Computed values

Calculations on intermetallic Ni5Ir3 [Cmmm] with r2SCAN yield a mean atomic volume of 12.0 Å³ per atom.
With r2SCAN, we obtain for InAlSb2 [I-42d] a mean atomic volume of 32.1 Å³ per atom.
With r2SCAN, we obtain for intermetallic NiCu3Al6 [P3m1] a mean atomic volume of 14.2 Å³ per atom.
Calculations on intermetallic TiNb4In [Cm] with r2SCAN yield a mean atomic volume of 18.4 Å³ per atom.
With HSE06+D3, we obtain for TiS2 [R-3m] a mean atomic volume of 19.7 Å³ per atom. When TiS2 (C2/m) is measured, the volume is 39.12 Å³/atom (diffraction).
With r2SCAN, we obtain for intermetallic CaRuSn2 [Cmcm] a mean atomic volume of 22.3 Å³ per atom.
With HSE06, we obtain for magnesium cadmium zinc oxide (Mg14CdZnO16) [P4/mmm] a mean atomic volume of 9.6 Å³ per atom.
With r²SCANh, we obtain for Al35As18MoP18 [Pm] a mean atomic volume of 21.6 Å³ per atom.
With r²SCAN0, we obtain for barium thulium hafnium oxide (Ba15TmHf16O48) [Cm] a mean atomic volume of 14.3 Å³ per atom.
Calculations on CdIn2S4 (cadmium thioindate) [Fd-3m] with r²SCAN+rVV10 yield a mean atomic volume of 22.9 Å³ per atom. When it is measured, the volume is 22.48 Å³/atom (diffraction).
Calculations on Sb3AsS6 [Pmc21] with r²SCAN+D4 yield a mean atomic volume of 24.2 Å³ per atom.
Calculations on NaCl-type barium monotelluride with r²SCAN+rVV10 yield a mean atomic volume of 43.2 Å³ per atom. In experiments on it, the volume is 42.62 Å³/atom (diffraction).
With r2SCAN, we obtain for hafnium tantalum boride (HfTaB3) [Cmcm] a mean atomic volume of 10.4 Å³ per atom.
With HSE06, we obtain for barium cadmium aluminum oxide (BaCdAl4O8) [P-31m] a mean atomic volume of 12.5 Å³ per atom.
With r2SCAN, we obtain for intermetallic Zr2AgCd [P4mm] a mean atomic volume of 21.1 Å³ per atom.
With r²SCAN+rVV10, we obtain for CdGaSbTe [R3m] a mean atomic volume of 31.4 Å³ per atom.